Ni<sub>2</sub>BiS (space group Pmma) by DFT-r2SCAN -> volume 18.3 Å³/atom
ordered Ag<sub>2</sub>BeSn<sub>0.125</sub>Si<sub>0.875</sub>Te<sub>4</sub> (space group I-4) by HSEsol -> volume 27.4 Å³/atom
InGa<sub>2</sub>Te<sub>3</sub> (space group C2/m) by r2SCAN+rVV10 -> volume 32.2 Å³/atom
Ni3P2 (space group C2/m) by DFT-r2SCAN -> volume 11.7 Å³/atom
C<sub>4</sub>N<sub>5</sub>S<sub>3</sub> (space group P2<sub>1</sub>/c) by r2SCAN+rVV10 -> volume 13.2 Å³/atom; vs observed: volume 13.66 Å³/atom (293 K, diffraction)
Pd13Hg3 (space group I4/mmm) by DFT-r2SCAN -> volume 15.8 Å³/atom
Ta3Ge2 (space group P4/mbm) by DFT-PBEsol -> volume 16.2 Å³/atom
Mg<sub>8</sub>Cd<sub>23</sub>ZnSe<sub>32</sub> (space group P-42m) by HSEsol -> volume 27.3 Å³/atom
Ta<sub>2</sub>NiSe<sub>7</sub> (space group C2/m) by r2SCAN+rVV10 -> volume 21.6 Å³/atom
L12 Pd3Sn (space group Pm-3m) by r2SCAN+rVV10 -> volume 15.8 Å³/atom; vs observed: volume 15.71 Å³/atom (diffraction)
Ni3In2Se2 (space group R-3m) by DFT-PBEsol -> volume 16.6 Å³/atom
PuAl3 (space group Pm-3m) by DFT-r2SCAN -> volume 19.3 Å³/atom
PtGa<sub>3</sub>(NO<sub>2</sub>)<sub>4</sub>(NO<sub>3</sub>)<sub>16</sub> (space group C2) by r2SCAN+rVV10 -> volume 11.9 Å³/atom
Bi<sub>7</sub>Ta<sub>3</sub>O<sub>18</sub> (space group P1) by DFT-r2SCAN -> volume 14.7 Å³/atom; vs observed: volume 14.47 Å³/atom (293 K, diffraction)
Co<sub>2</sub>TiIn (space group Fm-3m) by DFT-r2SCAN -> volume 14.0 Å³/atom
CdAlBiTe (space group Pmn2<sub>1</sub>) by DFT-r2SCAN -> volume 33.5 Å³/atom
MgPt<sub>2</sub>Ga<sub>2</sub> (space group Pmmn) by DFT-r2SCAN -> volume 16.7 Å³/atom
Sn<sub>3</sub>WO<sub>6</sub> (space group C2/c) by r2SCAN+rVV10 -> volume 16.2 Å³/atom
ordered Ba<sub>0.875</sub>Sr<sub>0.125</sub>Ta<sub>2</sub>O<sub>6</sub> (space group P-31m) by r2SCANh -> volume 15.4 Å³/atom
antiperovskite Ni<sub>3</sub>CdN by DFT (LDA) -> volume 10.6 Å³/atom; vs observed: volume 11.40 Å³/atom (diffraction)
Gd<sub>15</sub>Cu<sub>16</sub>SbO<sub>48</sub> (space group Cm) by DFT-HSE06 -> volume 11.0 Å³/atom
Ag12Zn11AuIn12Se36 (space group Cm) by r2SCAN+rVV10 -> volume 25.8 Å³/atom
Hf<sub>2</sub>V<sub>2</sub>C<sub>3</sub> (space group R-3m) by DFT-r2SCAN -> volume 11.9 Å³/atom
cubic SnO<sub>2</sub> (space group Pa-3) by DFT-HSE06 -> volume 11.0 Å³/atom; vs observed: SnO2 (P42/mnm): volume 11.91 Å³/atom (diffraction)